Ce3Pd6Sb5 (Pmmn): calculated and measured properties

### Volume
| source | value | notes |
|---|---|---|
| DFT (r2SCAN) | 21.98 Å³/atom | calculated |
| expt. | 21.58 Å³/atom | diffraction |